Calculated properties

LDA gives SnGeSe2 (space group Pmn21) (-1.5% biaxial strain in the (010) plane) a volume of 22.7 Å³/atom.
LDA gives MnTe (space group P6_3/mmc) (under 16 GPa pressure) (remark: doubtful) a volume of 15.3 Å³/atom. In experiments on MnTe (Fm-3m) at ambient pressure, the volume is 26.73 Å³/atom (diffraction).
PBEsol predicts that Hg4Zn4S5Se3 (space group Cm) (+1% uniaxial strain along [100]) has a volume of 23.5 Å³/atom.
PBEsol predicts that In3AlP3As (space group P3m1) has a volume of 24.7 Å³/atom.
MACE-MPA-0 (machine-learned potential) predicts that V6GaGe (space group Pm-3) (ε_biax = +1% in the (001) plane) has a volume of 13.5 Å³/atom.
rigid-ion Morse (force field) predicts that SrGeO3 (space group R32) has a volume of 12.6 Å³/atom. Experimentally, SrGeO3 (C2/c) has a volume of 15.91 Å³/atom (293 K, diffraction).
SevenNet-0 (machine-learned potential) predicts that Fe2Co5Pd3 (space group P3m1) has a volume of 12.8 Å³/atom.
PET-OMat-S (machine-learned potential) predicts that ordered Sc0.5Ga0.5N (space group P4/mmm) has a volume of 10.8 Å³/atom.
SevenNet-0 (machine-learned potential) gives ZnSiO3 (space group Imm2) a volume of 9.0 Å³/atom. In the lab, ZnSiO3 (C2/c) shows a volume of 11.05 Å³/atom (diffraction).
LDA predicts that GaN (space group P6_3/mmc) (under 1.5 GPa pressure) has a volume of 14.0 Å³/atom. Measurements on GaN (P63mc) at ambient pressure find a volume of 11.52 Å³/atom (diffraction).
PET-OMat-S (machine-learned potential) gives AuCuMn2As2 (space group P-4m2) a volume of 16.4 Å³/atom.
vdW-DF predicts that PdCuNiSn (space group F-43m) (under 2.5 GPa pressure) has a volume of 15.6 Å³/atom.
PBEsol gives Hg2GeSe4 (space group I-4) a volume of 26.1 Å³/atom. Measurements on it find a volume of 25.87 Å³/atom (150 K, diffraction).
LDA gives Mg2AgCd (space group Fm-3m) (-2% uniaxial strain along [111]) a volume of 17.9 Å³/atom.
PBEsol predicts that Cd2Hg2ZnSe5 (space group Imm2) has a volume of 27.2 Å³/atom.
PBE predicts that BaZnOSe (space group Pm) has a volume of 23.2 Å³/atom.
r²SCAN predicts that MoSiC2 (space group Amm2) (ordered, space group Pm, 67% unlike pairs) has a volume of 11.7 Å³/atom.
Stillinger-Weber (force field) gives ordered ZnSe0.25Te0.75 (space group I-42m) a volume of 26.9 Å³/atom.
r²SCAN gives Si2N2O (space group Cmc21) a volume of 11.9 Å³/atom. In experiments on Si2N2O (Cmc21), the volume is 11.76 Å³/atom (diffraction).
LDA gives Tl2SnTe3 (space group C2/m) (ε_biax = +2.4% in the (001) plane) a volume of 34.1 Å³/atom.
PET-MAD-S 1.6+D3(BJ) (machine-learned potential) predicts that InGaAlSb3 (space group P3m1) (-2% uniaxial strain along [1-100]) has a volume of 30.3 Å³/atom.
PET-OMat-S (machine-learned potential) gives BaBiO2Cl (space group Cmcm) (ε_biax = +1% in the (001) plane) a volume of 23.6 Å³/atom.
PET-OMAD-S (machine-learned potential) gives Cs2LiInI6 (space group P4/mmm) a volume of 41.1 Å³/atom.
PBEsol gives Co3Cu3Al2 (space group Fmmm) a volume of 11.3 Å³/atom.
PET-OMat-S (machine-learned potential) gives NdBO3 (space group Pnma) (under 3 GPa pressure) a volume of 11.7 Å³/atom. In the lab, NdBO3 (Pnma) at ambient pressure shows a volume of 11.73 Å³/atom (diffraction).
PET-OMat-S (machine-learned potential) predicts that ordered Ge0.25Si0.75 (space group R3m) (ε_biax = +2% in the (0001) plane) has a volume of 21.8 Å³/atom.
PBEsol predicts that ordered W0.5Mo0.5O3 (space group Pmma) has a volume of 13.7 Å³/atom.
LDA predicts that Pt7NiGe2Si6 (space group Pm) (-0.8% uniaxial strain parallel to [100]) has a volume of 14.7 Å³/atom.
LDA predicts that CdAs2O6 (space group P-31m) (ε_biax = -1.5% in the (0001) plane) has a volume of 10.8 Å³/atom. In the lab, unstrained CdAs2O6 (P-31m) shows a volume of 10.91 Å³/atom (293 K, diffraction).
AM05 predicts that ordered Si0.5Ge0.5 (space group P6_3/mmc) has a volume of 17.4 Å³/atom.
PBE gives ZrHf2TiSe8 (space group C222) a volume of 26.1 Å³/atom.
LDA predicts that β-tin Si (space group I41/amd) has a volume of 15.0 Å³/atom. In the lab, Si (Fd-3m) shows a volume of 20.02 Å³/atom (298 K, diffraction).